We ran r²SCAN+rVV10 on the (102) surface of Mg4Te3Se (I-42m) and found that its specific surface energy is 0.50 J/m2.

We ran r²SCAN+rVV10 on the (110) surface of Cd4TeSe2S (I-42m) and found that its specific surface energy is 0.47 J/m2.

When layered perovskite Na2La2Ti3O10 is calculated with r²SCAN, the volume is 12.4 Å³/atom. Experimentally, it has a volume of 12.36 Å³/atom (diffraction).

When orthorhombic InS is calculated with DD-r²SCANH with spin-orbit coupling, the excess of the smallest direct bandgap over the fundamental bandgap at the DD-r2SCANH level is 0.60 eV.

We ran r²SCAN on Mg3In2S6 (R3, #146) and found that its volume is 24.8 Å³/atom.

We ran GGA-PBEsol on the (112) surface of CoSi4 (I4/mmm) (no spin) and found that its specific surface energy is 1.39 J/m2.

When the (010) surface of MnP-type IrSi (Pnma) is calculated with r²SCAN+rVV10, the specific surface energy is 2.36 J/m2.

We ran r²SCAN+rVV10 on a ZnAlSbTe(01-18) slab (P3m1, #156) (remark: may be polar) and found that its specific surface energy is 0.62 J/m2.